Simulation summary

PBEsol+D3(BJ) predicts that AlGa2As3 (Imm2, #44) ((001) biaxial strain, ε = -1%) has a theoretical band gap of 1.1 eV.
GW (G₀W₀@PBE) gives CdI2-type magnesium chloride ((0001) biaxial strain, ε = +0.5%) a theoretical band gap of 8.1 eV. Experimentally, unstrained MgCl2 (R-3m) has a band gap of 9.2 eV.
PBEsol predicts that Zn2MgO3 (I-4m2, #119) ((100) biaxial strain, ε = +0.5%) has a theoretical band gap of 1.3 eV. Experimentally, Zn2MgO3 (alloy, P63mc) has a band gap of 3.99 eV (film, optical transmission).
PBE predicts that WN2 (tungsten dinitride) (Fd-3m, #227) (under uniaxial strain of +4.5% in the [001] direction) has a theoretical band gap of 0.6 eV.
RPBE gives Mg4CuGaO6 (P2/m) a theoretical band gap of 0.5 eV.
PBE0@PBE predicts that MgGeN2 (magnesium germanium nitride) (P3m1, #156) has a theoretical band gap of 2.2 eV. Experiment gives MgGeN2 (Pna21) a band gap of 4.28 eV (film, optical transmittance).
rev-vdW-DF2 predicts that PbO (Pmn21) has a theoretical band gap of 1.7 eV. Experimentally, PbO (tetragonal alpha-PbO, P4/nmm) has a band gap of 1.9 eV (optical measurement).
SCAN gives MoLiCsS4 (F-43m, #216) a theoretical band gap of 1.8 eV.
WC+SOC predicts that a sheet of SnZrSe4 has a theoretical band gap of 0.0 eV.
HSE06 predicts that a sheet of SnGeBi4Te8 has a theoretical band gap of 1.0 eV.
B3LYP predicts that Sn2Si5Ge7 (Imm2) (Imm2 order with 43% unlike pairs) has a theoretical band gap of 1.3 eV.
PBEsol predicts that a sheet of Ge4NF4Cl has a theoretical band gap of 3.0 eV.